{"formula": "CaRh2 intermetallic", "sg": "No. 227", "xc": "r2SCAN", "unit-cell edge length a [Å]": 7.511, "experimental value": "a = 7.533 Å (powder)"}
{"formula": "Ti5In6", "sg": "Immm", "case": "neutral Ti vacancy (site 3 of 3), 33-atom cell, Ti-rich", "xc": "r2SCAN", "ΔEf [eV]": 1.50}
{"formula": "strontium chromium oxide (Sr3Cr2O8)", "sg": "No. 166", "case": "neutral oxygen-site vacancy (V_O) (2-fold site), 26-atom cell, from the pure elements", "xc": "r2SCAN", "ΔEf [eV]": 4.43}
{"formula": "yttrium cobalt telluride (Y3CoTe)", "sg": "No. 11", "case": "(010) surface plane, 11.6 Å film", "xc": "r2SCAN", "mean distance to the closest neighbouring atom [Å]": 2.672, "separation of the film's two opposite outermost atomic planes [Å]": 10.72, "smallest interatomic separation [Å]": 2.218}
{"formula": "LaPd4Ga intermetallic", "sg": "No. 65", "case": "lead-on-gallium substitution (Pb_Ga), 1 in 6", "xc": "SevenNet-0 (machine-learned potential)", "substitution energy [eV]": 1.22}
{"formula": "Ta6Ru5Rh intermetallic", "sg": "No. 12", "case": "(110) surface plane, 8.1 Å film", "xc": "r2SCAN+SOC", "electron work function [eV]": 4.25}
{"formula": "W2Ga2Al7 intermetallic", "case": "film, in (010) orientation,, about 12 Å thick (on the ordered crystal's own axes), with In for the outermost Ga", "xc": "PBEsol", "density of electronic states g(E) within roughly 0.2 eV on either side of the Fermi level [states/eV per atom]": 0.471}
{"formula": "Mg2HfCu9 intermetallic", "sg": "No. 166", "case": "platinum-on-copper substitution (Pt_Cu) (site 1 of 3), 1 in 36", "xc": "HSE06", "density of electronic states g(E) within roughly 0.4 eV on either side of the Fermi level [states/eV per atom]": 0.396}